Be2ZnSe3 (Cc) was studied in r²SCAN+rVV10, where its volume equals 18.7 A^3/atom. Within DFT (r2SCAN), CoCeB4 (Pbam) is found to have a formation energy per atom of -0.52 eV/atom. Ru3P4 (P-6m2) was studied in r²SCAN+rVV10, where its volume equals 15.0 A^3/atom. Within DFT (r2SCAN), Ni2TiS4 (Cm) is found to have a mass density of 4.34 g/cm3, an energy above the convex hull of competing phases of 21 meV/atom and an atomization energy per atom of 4.57 eV/atom. Within DFT (r2SCAN), Mn23W6 (P1) is found to have an elastic shear modulus of 78 GPa and an elastic modulus of 184 GPa. GdLa4O7 (R-3m) was studied in hybrid DFT (HSE06), where its computed minimum direct band gap equals 0.73 eV. Be2B2O5 (P21) was studied in DFT (r2SCAN), where its volume equals 7.1 A^3/atom. Within r²SCAN+rVV10, BaCa2P2 (P-3m1) is found to have a formation energy per atom of -1.36 eV/atom. Within r²SCAN+rVV10, Be3Sb2P4 (P-1) is found to have a volume of 19.4 A^3/atom. Zn4Pt5Rh3 (P4/mmm) was studied in DFT (r2SCAN), where its volume equals 14.1 A^3/atom. Within r²SCAN+rVV10, a (110)-oriented surface of AuAs2P (I-42d) is found to have a specific surface energy of 0.52 J/m^2. Within DFT (r2SCAN), Ti2SiN4 (Pm) is found to have a total magnetic moment per atom of 0.00 μB per atom. Within r²SCAN+U, Mn2GeWO6 (P21/c) is found to have a mass density of 7.35 g/cm3 and an energy above the convex hull of competing phases of 112 meV/atom. As measured, Pd3Si (Pnma) has a formation enthalpy of -252.3 kJ/mol. Within DFT (r2SCAN), Pd3Si (Cmcm) (no spin) is found to have a formation energy per atom of -0.59 eV/atom. NiBe4O5 (Pmn21) was studied in r²SCAN+U, where its volume equals 7.4 A^3/atom. In experiments on BeY2O4 (Pnma), the volume is 12.98 Å³/atom (diffraction). BeY2O4 (I4/mmm) was studied in AFQMC on the volume (with the RPA's size correction and r²SCAN's curve), where its AFQMC atomic volume equals 10.33 A^3/atom and its bulk modulus K calculated with AFQMC equals 202 GPa.